DFT results

Compound, Space group, System, Functional, Theoretical band gap [eV], experimental value
CdZn2O3, I-4m2, "(100) face, 6.6 Å film", HISS, 2.89, -
TiNb3MoNi, I4/mmm, -, HSEsol, 0.00, -
La3ScAl4O12, Im-3m, -, DFT-PBEsol, 2.40, -
Y2Pd2Au, P4/mbm, "(100) surface, 7.4 Å film", N12-SX, 0.00, -
SrRuSi3, I4mm, -, HSEsol, 0.00, -
ZnPb3S4, Pm-3m, -, DFT-HSE06, 0.00, -
Ta6Co7 mu phase, -, -, N12, 0.00, -
Hf3TiZn, Cmcm, -, PBEsol+DMFT, 0.00, -
Ni4Cu3Zn, I4/mmm, "(100) surface, 5.9 Å film", DFT-HSE06, 0.00, -
Te, P3_121, -, DFT-r2SCAN, 0.48, band gap 0.33 eV (0 K)
BiCoO3, Pnma, "(100) face, 10.9 Å film", DFT-r2SCAN, 0.54, "bulk BiCoO3 (tetragonal perovskite, P4mm): band gap 1.7 eV (powder, soft X-ray emission and absorption)"
SrMgAu, Pnma, "(001) face, 17.8 Å film", DFT-HSE06, 0.00, -
Ba2P, Fd-3m, "(001) face, 13.1 Å film", HISS, 0.00, -
MgPd3P, P2_1/m, "(010) face, 5.9 Å film", DFT-HSE06, 0.00, -
NaBeSb, P6_3/mmc, "(11-20) face, 8.3 Å film", r2SCAN+D4, 1.64, -
ScZrIn, -, "thin film exposing the (100) face, about 8 Å thick, with Ga for the outermost In", HISS+SOC, 0.00, -